Computed values

Task: estimate the r2SCANh result for NaCuNb2S4 (P3m1, trigonal).
Answer: volume per atom 17.0 Å³ per atom

Task: estimate the DFT (r2SCAN) result for CsLa2CuTe4 (Cmcm, orthorhombic).
Answer: volume per atom 36.8 Å³ per atom

Task: estimate the DFT (r2SCAN) result for Mn2NiAuSb2 (P3m1, trigonal).
Answer: volume per atom 19.3 Å³ per atom

Task: estimate the DFT (r2SCAN) result for double perovskite Sr2CrOsO6 (R-3, rhombohedral).
Answer: volume per atom 11.9 Å³ per atom

Measurements on SiO2 (Cc) find a volume of 14.65 Å³/atom (diffraction).
Q: What does DFT (r2SCAN) give for SiO2 (Cc)?
A: The volume per atom is 15.0 Å³ per atom.

Task: estimate the DFT (r2SCAN) result for SrCu2Ge2 (P4/nmm, tetragonal).
Answer: volume per atom 18.4 Å³ per atom

Task: estimate the r2SCAN+rVV10 result for CsSn2I6 (Fd-3m, cubic).
Answer: volume per atom 54.6 Å³ per atom

Q: What does r2SCANh give for Li4AuCl5 (P2/c)?
A: The volume per atom is 18.3 Å³ per atom.

Task: estimate the r2SCAN+rVV10 result for Eu2FeP2 (P-3m1, trigonal).
Answer: volume per atom 21.6 Å³ per atom

Q: What does DFT (r2SCAN) give for Ba2Pd4GaSn (Pmm2, orthorhombic)?
A: The volume per atom is 24.8 Å³ per atom.

Task: estimate the DFT (r2SCAN) result for La2Ni11Sn6 (R-3m, rhombohedral).
Answer: volume per atom 16.3 Å³ per atom

In experiments on La2PdO4 (I4/mmm), the volume is 14.82 Å³/atom (diffraction).
Task: estimate the r2SCAN+rVV10 result for T′-La2PdO4 (I4/mmm).
Answer: volume per atom 14.7 Å³ per atom

Task: estimate the r2SCAN+U result for CdNiF5 (P-1).
Answer: volume per atom 12.7 Å³ per atom

Task: estimate the DFT (r2SCAN) result for ordered Ga0.8Al0.2As (I-4m2, tetragonal).
Answer: volume per atom 22.8 Å³ per atom

As measured, Cr2F5 (C2/c) has a volume of 12.87 Å³/atom (diffraction).
Task: estimate the r2SCAN+U result for Cr2F5 (dichromium pentafluoride) (Cmmm, orthorhombic).
Answer: volume per atom 34.5 Å³ per atom

Q: What does r2SCAN+rVV10 give for YFeN2 (I-42d)?
A: The volume per atom is 13.0 Å³ per atom.

Q: What does HSE06+D3 give for PdPtBr4 (R3m)?
A: The volume per atom is 25.9 Å³ per atom.

Task: estimate the DFT (r2SCAN) result for Rb2Cd5Sn3 (I4/mmm).
Answer: volume per atom 31.9 Å³ per atom

Task: estimate the PBE0 result for perovskite KNiF3 (Pm-3m).
Answer: volume per atom 13.1 Å³ per atom

Experimentally, ZrSiS (P4/nmm) has a volume of 16.95 Å³/atom (diffraction).
Q: What does DFT (PBE) give for ZrSiS (zirconium silicon sulfide) (P4/nmm, tetragonal)?
A: The volume per atom is 17.1 Å³ per atom.

Task: estimate the DFT (PBE) result for YbPt2Sb (P6_3/mmc, hexagonal).
Answer: volume per atom 20.7 Å³ per atom

Task: estimate the DFT (r2SCAN) result for ScW4Al8 (I4/mmm, tetragonal).
Answer: volume per atom 16.9 Å³ per atom

Q: What does DFT (r2SCAN) give for LiGe2N3 (Imm2, orthorhombic)?
A: The volume per atom is 11.0 Å³ per atom.

Q: What does DFT (r2SCAN) give for Li3Ni4TiO8 (C2/m, monoclinic)?
A: The volume per atom is 8.7 Å³ per atom.